According to BEEF-vdW, GeLa2Ni2Si (space group P-6m2) (remark: doubtful: it includes the strain energy of another functional's geometry) has a ΔEf of -0.7 eV per atom.
According to r2SCAN, the (001) face of N2OZr6 (space group Pnnm) (film thickness 19.5 Å) has a surface energy per unit area of 2.2 J/m^2.
At the r²SCAN-L level, RhTa (space group Pmma) (remark: doubtful: it includes the strain energy of another functional's geometry) shows a ΔEf of -0.4 eV per atom.
At the r2SCAN level, Al_N in silver tetracyanoborate (space group P-43m) (1/16 substitution) shows an energy of substitution of 3.9 eV.
According to WC, the (100) surface of HgTlCl (space group P4/nmm) (10.9 Å film) has an EA of 3.9 eV.
According to LDA, Pt4Pd3 (space group Immm) has a density of states within about 0.2 eV of the Fermi energy of 1.992 states/eV per atom.
At the DSH level, C_N in F2N2Zn (space group C2/m) (1/14 substitution) (remark: doubtful) shows a calculated largest spacing between adjacent energy levels near the Fermi level of 5.696 eV.
According to r2SCAN, Ni_Pt in LaPt4Zn (space group F-43m) (1/16 substitution) has a density of states within about 0.4 eV of the Fermi energy of 0.423 states/eV per atom.
According to HSE06, a neutral Al vacancy in ScNiAlO4 (space group Imma) (28-atom cell) (remark: not the ground state) has a calculated largest spacing between adjacent energy levels near the Fermi level of 1.397 eV, a net μ_spin per cell of 5 μB and a largest local spin magnetic moment μ_spin of 1.428 μB.
At the r²SCAN+D3(BJ) level, As_Se (site 2 of 4) in NbSe8W3 (space group Pmm2) (1/16 substitution) shows a density of states within about 0.4 eV of the Fermi energy of 0.382 states/eV per atom.
According to HISS, the (100) surface of Sr4PbS5 (space group I4/mmm) (6.3 Å film) has an E_vac − E_VBM of 4.2 eV.
According to r2SCAN, the (110) surface of CoAg3Zn4 (space group P4/mmm) (6.0 Å film) has a mean nearest-neighbour distance of 2.623 angstrom, a geometric slab thickness excluding atomic radii of 4.199 angstrom and a smallest interatomic separation of 2.426 angstrom.
At the HSE06 level, the (010) face of GeMn2Rh3 (space group Cmmm) (film thickness 12.8 Å) shows a calculated bandgap energy of 0.0 eV.
At the SCAN level, neutral V_Mg (site 4 of 4) in Mg7O8Zn (space group P4/mmm) (32-atom simulation cell, with respect to the elemental phases) (remark: doubtful: it includes the strain energy of another functional's geometry) shows a formation energy of 8.3 eV.
According to vdW-DF2, the (100) face of Ni3Rh (space group I4/mmm) (film thickness 5.3 Å) has a calculated bandgap energy of 0.0 eV.
According to HSE06@PBE, the (110) surface of Ba2MgSO6 (space group Fm-3m) (5.5 Å film) has a calculated bandgap energy of 3.1 eV.
At the PBEsol level, the (100) face of strontium peroxide (space group Immm) (film thickness 10.5 Å) shows a surface energy per unit area of 0.8 J/m^2.
According to r2SCAN, neutral V_H in CoCs3H6 (space group Fm-3m) (30-atom simulation cell, with respect to the elemental phases) has a formation energy of 1.0 eV.
At the r2SCAN level, Ni_V in L10 IrV (space group P4/mmm) (1/16 substitution) (remark: doubtful) shows a net μ_spin per cell of 3.537 μB.
At the r2SCAN level, the (110) face of Co2CuTi3 (space group P4/mmm) (film thickness 8.3 Å) (remark: doubtful) shows a magnetic moment per atom of 0.0 μB/atom.
According to MS2, Hf3V (space group Fm-3m) (remark: doubtful: it includes the strain energy of another functional's geometry) has a ΔH_mix from the Im-3m end members V and Hf of 21.72 meV/atom.
According to PET-MAD-S 1.6 (machine-learned potential), Te substituting for Mo in cubic perovskite BaMoO3 (space group Pm-3m) (1 in 8) (remark: doubtful: the cell's symmetry or starting geometry may have kept it from a lower structure) has an energy of substitution of 5.4 eV.
According to HSE06, neutral V_La in Ge4La2Pd3Ru (space group P-4m2) (supercell of 30 atoms) has a density of states within about 0.4 eV of the Fermi energy of 0.357 states/eV per atom.
At the HISS level, the (100) face of vanadium(III) oxyfluoride (space group Pnma) (film thickness 10.5 Å) shows a calculated bandgap energy of 4.4 eV.
At the LDA level, a two-dimensional structure of Hf2SSe3 shows an E_vac − E_VBM of 5.9 eV.
At the HSE06 level, neutral Va_Se (site 5 of 8) in Mo2Se8VW (space group P3m1) (supercell of 36 atoms) shows a density of states within about 0.4 eV of the Fermi energy of 0.050 states/eV per atom, a spin polarization near EF of 28.88 %, a net μ_spin per cell of 3.026 μB and a largest local spin magnetic moment μ_spin of 1.252 μB.
At the r2SCAN level, the (11-20) face of AtCoO6Ra (space group P312) (film thickness 10.4 Å) shows a surface energy per unit area of 0.7 J/m^2.
According to HSE06, AtNaO6Sr2 (space group Fm-3m) (remark: doubtful) has a hole effective mass (harmonic mean over directions) of 1.446 m_e.
As measured, CdO4Zn3 (alloy, P63mc) has a band gap of 2.46 eV (film, near-band-edge luminescence). According to HSE06, Ga_Zn (site 2 of 3) in CdO4Zn3 (space group Pm) (1/12 substitution) has a calculated largest spacing between adjacent energy levels near the Fermi level of 1.692 eV and a calculated energy gap between occupied and unoccupied states of 0.000 eV.
According to r²SCAN+D3(BJ)-ATM, the (001) face of barium titanate (space group C2/m) (film thickness 18.1 Å) has an E_vac − E_VBM of 6.3 eV.
At the HSE06 level, neutral V_Ta (next to 8 Mo and 6 Ta) in Mo5Ta3 (space group I4mm) (32-atom supercell, Mo-rich conditions) (remark: doubtful: it includes the strain energy of another functional's geometry) shows a formation energy of 4.6 eV.
According to vdW-DF-cx, Te_Mg (4-fold site) in magnesium boron nitride (space group P63/mmc) (1/18 substitution) has a calculated largest spacing between adjacent energy levels near the Fermi level of 0.464 eV and a calculated energy gap between occupied and unoccupied states of 0.464 eV.